Computed values

DFT-LDA run on Cd7Sn in P4/mmm finished: lowest optical phonon at the zone centre (negative if imaginary) = 30.15 cm⁻¹
MACE-MPA-0 (machine-learned potential) run on RuCo2Al in Fm-3m, cubic finished: lowest optical phonon at the zone centre (negative if imaginary) = 131.6 cm⁻¹
PBE+D3(BJ) run on CdTeMoO6 in P-421m, tetragonal, under biaxial strain of -1.2% in the (001) plane finished: lowest optical phonon at the zone centre (negative if imaginary) = 44.70 cm⁻¹, mean electronic relative permittivity = 4.915, long-wavelength refractive index (mean over directions) = 2.217, birefringence (extraordinary less ordinary index) = -0.242 [lab value: unstrained CdTeMoO6 (P-421m): size of the birefringence 0.2868 (at 514 nm, optically negative, ordinary less extraordinary index)]
PET-OMat-S (machine-learned potential) run on CdZnTe2 in P3m1, trigonal, under biaxial strain of -0.8% in the (0001) plane finished: lowest optical phonon at the zone centre (negative if imaginary) = 34.17 cm⁻¹
PET-OMat-S (machine-learned potential) run on CoBr2, 2D slab finished: lowest optical phonon at the zone centre (negative if imaginary) = 87.12 cm⁻¹
GGA-PBEsol run on InC in P63mc, hexagonal, fixed InN cell finished: lowest optical phonon at the zone centre (negative if imaginary) = 68.80 cm⁻¹
r2SCAN meta-GGA run on In2MoO6 in P42/mnm, tetragonal finished: lowest optical phonon at the zone centre (negative if imaginary) = 62.75 cm⁻¹
PET-MAD-S 1.6 (machine-learned potential) run on Ti3MoSi3Ge in Pm, monoclinic finished: lowest optical phonon at the zone centre (negative if imaginary) = 118.2 cm⁻¹
RPBE run on MoS2, sheet, -1.2% biaxial strain in its plane finished: lowest optical phonon at the zone centre (negative if imaginary) = 273.3 cm⁻¹
SevenNet-l3i5 (machine-learned potential) run on CuZnO2 in P-4m2, tetragonal finished: lowest optical phonon at the zone centre (negative if imaginary) = 87.49 cm⁻¹
MACE-MPA-0 (machine-learned potential) run on BaPb2Sn3O9 in P4/mmm, tetragonal finished: lowest optical phonon at the zone centre (negative if imaginary) = -104.1 cm⁻¹
MACE-MPA-0 (machine-learned potential) run on Li2Cr3NbO8 in R-3m, rhombohedral (remark: not the ground state) finished: lowest optical phonon at the zone centre (negative if imaginary) = 91.14 cm⁻¹